Simulation summary

crystal	symmetry	case	method	result	experiment
NaY4GaS4	I4/m	(001) surface	RPBE	adsorption energy of intact NH3 (RPBE) -0.69 eV	-
LiV6O7	R-3, rhombohedral	-	r²SCAN	mean atomic volume 10 Å³ per atom	-
Hf2ZrSe6	P-3m1, trigonal	-	r²SCAN+D4	bulk modulus 31 GPa	-
AcSi3	R-3m, rhombohedral	-	r²SCAN	net spin moment 0.0 μ_B/atom	-
Ag2BiCuAl4O12	Immm, orthorhombic	-	r²SCAN	shear modulus μ 136 GPa; Young's modulus 338 GPa	-
CaPd2O5	Cmcm, orthorhombic	-	r²SCAN	mean atomic volume 12 Å³ per atom	-
Lu3Zr2Bi3	P63/mcm	(11-20) surface	r²SCAN+rVV10	work function 4.0 eV	-
GaAl2Te3	Cmc21	-	r²SCAN+D4	net spin moment 0.0 μ_B/atom	-
BaTiO3	Amm2	-	HSE06	net spin moment 0.0 μ_B/atom	-
KBa5BiZn3Ge5O21	P21, monoclinic	-	r²SCAN	net spin moment 0.0 μ_B/atom	-
AlSi2P	R3m, rhombohedral	-	r²SCAN+rVV10	mean atomic volume 20 Å³ per atom	-
CrOF3	P41	(110) surface	r²SCAN+U+rVV10	specific surface energy 0.4 J/m²	-
GeV16S24	P-1, triclinic	-	r²SCAN	theoretical density 3.81 g/cm³; decomposition energy (negative if stable) 29 meV/atom; cohesion energy 4.84 eV atom⁻¹	-
ZrTa8Ni18	I4/mmm, tetragonal	-	r²SCAN, from the Fermi surface	⟨ω_p⟩ 3.76 eV	-
AgCuMgSiTe3Se	Pc	carriers: holes	HSE06 with spin-orbit coupling where it matters, averaged at 300 K, over all directions	HSE06 mean hole effective mass m_h* 0.50 m0	-
CuGaSiTe4	Pc, monoclinic	-	r²SCAN+rVV10	bulk modulus 39 GPa	-
GeAs	P-1, triclinic	-	HSE06	calculated electronic band gap 1.9 eV	GeAs (monoclinic layered, C2/m): band gap 0.8 eV (single crystal, 77 K, scanning tunnelling spectroscopy)
ordered Ta0.5Nb0.5	P42/mmc, tetragonal	(001)-oriented surface	r²SCAN	specific surface energy 2.5 J/m²	-
ZrGa	Cmcm, orthorhombic	(101)-oriented surface	r²SCAN	specific surface energy 1.7 J/m²	-
Hf2SbSe6	P-31m, trigonal	(0001)-oriented surface	r²SCAN+rVV10	work function 6.0 eV	-
Sc6WO12	R-3, rhombohedral	-	r²SCAN+rVV10	mean atomic volume 11 Å³ per atom	volume 11.64 Å³/atom (diffraction)
Eu2BeSi3	P63/mmc, hexagonal	-	r²SCAN	highest magnetic moment on any atom 6.72 μB; saturation magnetisation μ_0M_s 0.00 T; modulus of the electron spin polarization P(E_F) 0.00 %; energy of the lowest non-ferromagnetic order relative to the ferromagnetic state -11 meV per magnetic atom	-
ordered TiTe1.5S0.5	P-3m1, trigonal	-	r²SCAN+rVV10	theoretical density 5.53 g/cm³; decomposition energy (negative if stable) 22 meV/atom; cohesion energy 4.40 eV atom⁻¹; density of states at the Fermi energy 0.31 per eV per atom	-
Ta7Nb2Bi2	I4/mmm	-	r²SCAN	theoretical density 13.70 g/cm³; decomposition energy (negative if stable) 20 meV/atom; cohesion energy 6.65 eV atom⁻¹; density of states at the Fermi energy 0.94 per eV per atom	-
LaAl3C3	R3m, rhombohedral	-	HSE06	calculated electronic band gap 1.1 eV	-
SrNi7Al8	R3m, rhombohedral	-	r²SCAN	theoretical density 5.17 g/cm³; cohesion energy 4.52 eV atom⁻¹; density of states at the Fermi energy 0.48 per eV per atom	-
Nb2VC3	P4/nmm, tetragonal	-	PBEsol	bulk modulus 316 GPa	-
Pb3Ti2O7	Cmc21, orthorhombic	-	r²SCAN+rVV10	mean specific surface energy of the Wulff polyhedron 0.57 J/m²; surface area fraction of the dominant form on the equilibrium crystal shape 55 %; flatness of the Wulff construction 2.25	-
Ni3Pt5P3	I41md, tetragonal	-	r²SCAN	mean atomic volume 14 Å³ per atom	-
ZrTa2O7	Pnna, orthorhombic	-	r²SCAN	shear modulus μ 69 GPa; Young's modulus 179 GPa	-
CaAcCu4	Immm	-	r²SCAN	theoretical density 6.84 g/cm³; cohesion energy 3.66 eV atom⁻¹; density of states at the Fermi energy 0.489 per eV per atom	-
Hf2TiN	Immm, orthorhombic	(105)-oriented surface	r²SCAN	work function 3.3 eV	-